Simulation summary

formula  symmetry  system  experimental value  theory  remark  result
GeSi3  P-4m2, #115  -4.5% biaxial strain in (001), no Poisson relaxation  Si0.75Ge0.25 (diamond-type random alloy, Fd-3m): highest zone-centre phonon = 502 cm⁻¹ (film, 300 K, Raman scattering)  PBE  without LO-TO splitting  ω_max(Γ) 523 1/cm
IrCoSi2  P21  +1% uniaxial strain along [100]  -  PBEsol  -  maximum distance from Co to its first-shell neighbors 2.887 angstrom; average lateral strain -0.367 %
SnGe3O8  Cmmm, #65  -3% uniaxial deformation along [001]  -  PBE  -  wavenumber of the lowest-lying optical phonon at the Brillouin zone centre (negative if imaginary) 124.7 1/cm
Ga4NAs3  R3m, #160  -  -  GFN1-xTB (tight binding)  -  average volume per atom 21.1 Å3/atom
VHfAs2Cl2  P2/m, #10  at a pressure of 0.5 GPa  -  LDA  -  density of states N(E) averaged over approximately E_F ± 0.2 eV 0.627 states/eV per atom; maximum local spin moment 0.039 μ_B
SnGeSi6  P-42m, #111  -  -  GFN1-xTB (tight binding)  -  wavenumber of the lowest-lying optical phonon at the Brillouin zone centre (negative if imaginary) 61.87 1/cm
Au2ScGaSe4  P-3m1  -  -  PBE  -  average volume per atom 25.8 Å3/atom
KAuSeO6  P312, #149  at a pressure of 12 GPa  -  PBE  -  harmonic average of the effective mass of holes over crystal directions 2.641 m₀
Fe7Co6Ni  P2/m, #10  -  -  revPBE  doubtful: it includes the strain energy of another functional's geometry  E_form -0.08 eV/atom
KYO2  R-3m, #166  -  -  MACE-MPA-0 (machine-learned potential)  -  average volume per atom 16.6 Å3/atom
BaSrCl4  P4/mmm, #123  -  -  PBE  doubtful  harmonic average of the effective mass of holes over crystal directions 1.123 m₀
TiCo2Ta  P4/mmm, #123  sheared by +1.2% between the [001] and [110] axes  -  PBE  -  density of states N(E) averaged over approximately E_F ± 0.4 eV 0.861 states/eV per atom; maximum local spin moment 0.974 μ_B
LiCl  P6_3mc, #186  +1.6% [0001] uniaxial strain, lateral dimensions fixed  unstrained LiCl (rock salt, Fm-3m): band gap = 9.4 eV (mostly low-temperature values)  PBE0  -  calculated lowest direct bandgap 8.011 eV
ScYGaN3  Cm, #8  -  -  LDA  -  calculated bandgap energy 1.74 eV
AlNbO4  Pbcn, #60  +2.4% biaxial strain in (001), no Poisson relaxation  -  r²SCAN  -  average nearest-neighbor distance ⟨d_NN⟩ 1.905 angstrom; shortest Nb–X distance (X in the first shell) 1.929 angstrom; maximum distance from Nb to its first-shell neighbors 2.146 angstrom
TiWTaC3  P3m1, #156  -  -  PBE  -  density of states N(E) averaged over approximately E_F ± 0.2 eV 0.343 states/eV per atom
PtPdSi  P3m1, #156  using the PtNiSi cell parameters  -  PBE  -  density of states N(E) averaged over approximately E_F ± 0.2 eV 0.295 states/eV per atom
WHfS3Te  P3m1, #156  at a pressure of 0.5 GPa  -  AM05  -  density of states N(E) averaged over approximately E_F ± 0.2 eV 0.400 states/eV per atom
KCdSb  P4/nmm, #129  +0.75% uniaxial deformation along [110]  -  r²SCAN  -  strain energy per atom 0.216 meV atom⁻¹; applied uniaxial stress (σ > 0 for tension) 0.257 GPa
HfZrN2  P-6m2  -  -  PET-MAD-S 1.6 (machine-learned potential)  -  energy per atom referenced to the P3m1 atomic arrangement 3.325 meV atom⁻¹
Sr2ZnBi2  Ibam, #72  +2.4% [001] uniaxial strain, lateral dimensions fixed  -  r²SCAN  -  strain energy per atom 3.296 meV atom⁻¹; applied uniaxial stress (σ > 0 for tension) 1.343 GPa
AgZn  P4/mmm  started as Cmmm  -  PBEsol  -  K_0 115 GPa
Lu2ZnS4  Fd-3m, #227  -  -  PET-OMat-S+D3(BJ) (machine-learned potential)  -  E_form -1.80 eV/atom
Ba2ZrSnO6  P4/mmm, #123  -1.5% (100) biaxial strain  -  PBEsol  -  wavenumber of the lowest-lying optical phonon at the Brillouin zone centre (negative if imaginary) 91.46 1/cm; ε_∞ (isotropic average) 4.748